First-principles data

GFN1-xTB (tight binding) gives GeSi15 (space group Amm2) (-2.4% biaxial strain in the (010) plane) a volume of 21 Å³/atom.
PET-OMat-S (machine-learned potential) gives ZrN (space group P6<sub>3</sub>/mmc, hexagonal) a volume of 14 Å³/atom. In the lab, ZrN (Fm-3m) shows a volume of 11.99 Å³/atom (diffraction).
SevenNet-l3i5 (machine-learned potential) gives ordered Hf<sub>0.5</sub>Ti<sub>0.5</sub>O<sub>2</sub> (space group C2/m, monoclinic) (biaxially strained by +4.5% in the (001) plane) a volume of 14 Å³/atom.
r2SCAN gives Hf3Zr2N5 (space group C2/m) a volume of 12 Å³/atom.
MACE-MPA-0 (machine-learned potential) predicts that HfTa<sub>2</sub>NbO<sub>8</sub> (space group Imm2, orthorhombic) (biaxially strained by +0.8% in the (100) plane) has a volume of 12 Å³/atom.
PET-MAD-S 1.6 (machine-learned potential) predicts that Si<sub>4</sub>GeC<sub>3</sub> (space group P-43m, cubic) has a volume of 13 Å³/atom.
PBEsol gives TaRu<sub>2</sub>N<sub>3</sub> (space group P-3m1, trigonal) (under 9 GPa) a volume of 10 Å³/atom.
PBE predicts that Ba2PbSn3O9 (space group P4/mmm) (at 5 GPa) has a volume of 14 Å³/atom.
PET-OMat-S (machine-learned potential) predicts that HfZr3O8 (space group I-42m) (+0.75% biaxial strain in the (110) plane) has a volume of 12 Å³/atom.
CHGNet 0.3.0 (machine-learned potential) gives Al<sub>2</sub>NP (space group R3m, rhombohedral) (remark: doubtful: it relaxed to a cell whose proportions differ from the given one's by over 8%) a volume of 15 Å³/atom.
PET-OMat-S (machine-learned potential) gives Ag<sub>2</sub>PbSnS<sub>4</sub> (space group C2/m, monoclinic) a volume of 22 Å³/atom.
MACE-MPA-0 (machine-learned potential) gives Nb3Mo3C4 (space group P4mm) (-1.6% biaxial strain in the (001) plane) a volume of 12 Å³/atom.